| Compound | Space group | System | Method | Remark | Volume [Å³ per atom] | observed |
|---|---|---|---|---|---|---|
| intermetallic La<sub>2</sub>Al | Pnma | - | mBEEF | - | 30 | - |
| L12 Co<sub>3</sub>Al | - | - | SCAN | - | 12 | - |
| delta-Al<sub>3</sub>Pd<sub>2</sub> | - | +1% uniaxial strain along [1-100] | r²SCAN | - | 16 | - |
| In<sub>3</sub>GaAs<sub>4</sub> (indium gallium arsenide) | I4/mmm | - | r²SCAN | - | 22 | - |
| Ta<sub>2</sub>MoO<sub>8</sub> (tantalum molybdenum oxide) | Cmm2 | - | SevenNet-l3i5 (machine-learned potential) | - | 14 | - |
| HfPt<sub>2</sub>Se<sub>6</sub> (hafnium platinum selenide) | C2/m | - | rev-vdW-DF2 | - | 23 | - |
| Na2AuCoO4 | Pm | - | CHGNet 0.3.0 (machine-learned potential) | - | 15 | - |
| AgAl5 | P4/mmm | - | OFR2 | - | 16 | - |
| intermetallic Pt<sub>3</sub>PdNi<sub>4</sub> | P4mm | - | LDA | - | 12 | - |
| CdI2-type HfSe<sub>2</sub> | - | - | rev-vdW-DF2 | - | 25 | - |
| Al<sub>2</sub>Ca<sub>3</sub>S<sub>5</sub>Se | R3 | - | HSE06 | - | 26 | - |
| Hg<sub>4</sub>PbSeTe<sub>4</sub> | Imm2 | - | r²SCAN+rVV10 | - | 36 | - |
| Al<sub>2</sub>Ga<sub>4</sub>As<sub>3</sub>Sb<sub>3</sub> | P3m1 | - | PBEsol | - | 26 | - |
| SbS | P-3m1 | - | PBEsol+D3 | doubtful: it relaxed to a cell whose proportions differ from the given one's by over 8% | 24 | - |
| TaPbC2 | P3m1 | - | rev-vdW-DF2 | - | 17 | - |
| La<sub>4</sub>GeSi<sub>3</sub> | Pmm2 | +0.75% biaxial strain in the (001) plane | HSE06 | - | 26 | - |
| ZrTiVN<sub>3</sub> (zirconium titanium vanadium nitride) | P3m1 | -1.5% biaxial strain in the (11-20) plane | PBEsol | - | 10 | - |
| intermetallic Ir<sub>8</sub>Ni | I4/mmm | -0.75% uniaxial strain along [100] | PET-OMat-S (machine-learned potential) | - | 14 | - |
| La<sub>2</sub>PbI<sub>2</sub> (lanthanum lead iodide) | R-3m | +1% biaxial strain in the (001) plane | rev-vdW-DF2 | - | 41 | - |
| V | Im-3m | -1% biaxial strain in the (111) plane | TM | - | 13 | unstrained V (Im-3m): volume 13.78 Å³/atom (diffraction) |
| MoRb2OCl5 | I4mm, #107 | +2% biaxial strain in the (110) plane | SevenNet-l3i5 (machine-learned potential) | - | 30 | - |
| Tm<sub>2</sub>Mn<sub>9</sub>Co<sub>3</sub>As<sub>7</sub> (thulium manganese cobalt arsenide) | Pm | - | PBE | - | 14 | - |
| Mg<sub>2</sub>LaTaO<sub>6</sub> (magnesium lanthanum tantalum oxide) | R-3 | +3% uniaxial strain along [11-20] | r²SCAN | - | 13 | - |
| intermetallic IrNi<sub>4</sub>Ag | P3m1 | - | MACE-MPA-0 (machine-learned potential) | - | 13 | - |